Task: estimate the PBEsol result for cubic In12Sn5Te12 in No. 217.
Answer: magnetization M 0.00 Bohr magnetons per atom

Task: estimate the r²SCAN result for monoclinic AgBa7Ca8O16 in No. 6.
Answer: maximum local magnetic moment 0.30 μ_B, volume magnetization μ_0M 0.00 T and energy by which FM order is favored over the best competing order -4 meV per magnetic atom

Q: What does r²SCAN give for the trigonal LiPt2 (0001) surface in No. 164 (slab: large)?
A: The H adsorption energy (r2SCAN) is -0.33 eV, the DFT-r2SCAN OOH adsorption energy is 4.79 eV and the r2SCAN adsorption energy of H relative to that of OOH is -5.12 eV.

Q: What does r²SCAN+rVV10 give for trigonal Rb2Te in No. 164?
A: The cell volume per atom is 43.5 Å3/atom.

Task: estimate the r²SCAN result for Sc2Zr17Cu6Ga3Si25S4 in Amm2.
Answer: E_form -0.82 eV/atom

Task: estimate the HSE06 result for monoclinic O5SiW in No. 15.
Answer: calculated band gap 3.88 eV

Q: What does PBEsol give for orthorhombic BC16Ga15V48 in No. 25 (compare: mixture)?
A: The V_0 (PBEsol) is 11.67 Å3/atom and the E_form at the PBEsol level is -0.475 eV/atom.

Task: estimate the PBEsol result for orthorhombic Ba4Bi2NiSr in No. 55.
Answer: bulk modulus B_0 26 GPa

Q: What does HSE06 give for rhombohedral Bi7Na8O24Sb in No. 146?
A: The calculated band gap is 2.84 eV.

Task: estimate the HSE06+D3 result for GaAlP2 in I-42d.
Answer: cell volume per atom 19.8 Å3/atom

Task: estimate the r²SCAN result for hexagonal B3C3Lu in No. 189.
Answer: E_form -0.35 eV/atom

Q: What does r²SCANh give for trigonal Al2BaC2 in No. 164?
A: The calculated minimum direct band gap is 0.86 eV, the calculated electronic band gap E_g with SOC included is 0.40 eV, the density ρ is 4.70 g cm⁻³ and the energy relative to competing phases is 144 meV per atom.

Q: What does r²SCAN+rVV10 give for KGaTe2 in I-42d?
A: The density ρ is 4.30 g cm⁻³, the energy relative to competing phases is 51 meV per atom and the cohesive energy (E_coh) is 3.03 eV/atom.

Task: estimate the r²SCAN result for zinkosite (O4SZn).
Answer: hole self-trapping energy 0.98 eV and depth of the hole polaron level 2.67 eV

Q: What does r²SCAN give for the rhombohedral N5Ta4Ti (01-12) surface in No. 166?
A: The work function is 3.93 eV.

Task: estimate the r²SCAN result for trigonal HgN4Ti5Zn in No. 156.
Answer: cell volume per atom 11.7 Å3/atom

Task: estimate the r²SCAN result for the hexagonal BiC2HfTi2 (0001) surface in No. 194.
Answer: γ_surf 0.64 J/m^2

Q: What does r²SCAN give for the tetragonal CaGa2Ni2 (1 0 5) surface in No. 139?
A: The γ_surf is 1.18 J/m^2.

Task: estimate the r²SCAN result for trigonal Ge12Hf25Pd3 in No. 162.
Answer: density ρ 12.31 g cm⁻³, energy relative to competing phases 60 meV per atom, cohesive energy (E_coh) 6.12 eV/atom and electronic DOS g(E_F) 0.56 per eV per atom

Task: estimate the the free ion's multiplets result for CsDySe2 in R-3m.
Answer: theoretical free-ion effective moment per f ion at 300 K 10.6 μ_B

Q: What does r²SCAN+rVV10 give for triclinic Mo12O47SeTiZr5 in No. 1?
A: The cell volume per atom is 15.5 Å3/atom.

Q: What does r²SCAN give for rhombohedral Hg2Os2Zr3 in No. 146?
A: The calculated band gap is 0.00 eV.

Task: estimate the r²SCAN result for Sn4B2O11 in P-1.
Answer: E_form -2.02 eV/atom

Q: What does HSE06 give for YCl2 in P63/mmc?
A: The calculated minimum direct band gap is 1.78 eV.

Task: estimate the r²SCAN+rVV10 result for monoclinic FInO in No. 14.
Answer: cell volume per atom 13.5 Å3/atom
Experimentally, FInO (Fddd) has a volume of 12.48 Å³/atom (diffraction).

Task: estimate the r²SCAN result for the trigonal AgPt8 (2-1-11) surface in No. 162.
Answer: work function 5.58 eV

Q: What does RPBE give for the trigonal Cu3HRh (0001) surface in No. 156 (remark: relaxed again to a volume 12% larger than its try's)?
A: The carbon adsorption energy calculated with the RPBE functional is 2.69 eV.

Task: estimate the r²SCAN result for orthorhombic B6HfSc3 in No. 38.
Answer: maximum local magnetic moment 0.19 μ_B, volume magnetization μ_0M 0.00 T, abs((N_↑ − N_↓)/(N_↑ + N_↓)) at E_F 0.00 % and energy by which FM order is favored over the best competing order -4 meV per magnetic atom

Task: estimate the r²SCAN result for the orthorhombic AgAl3Au2Ti3 (1 0 0) surface in No. 63.
Answer: work function 3.81 eV

Task: estimate the r²SCAN result for rhombohedral MoS3Y in No. 148.
Answer: cell volume per atom 25.5 Å3/atom

Task: estimate the r²SCAN result for half-Heusler HfPdSn in F-43m.
Answer: E_form -0.78 eV/atom

Task: estimate the r²SCAN result for monoclinic IrMoPd in No. 10.
Answer: shear modulus G 120 GPa and Young's modulus 313 GPa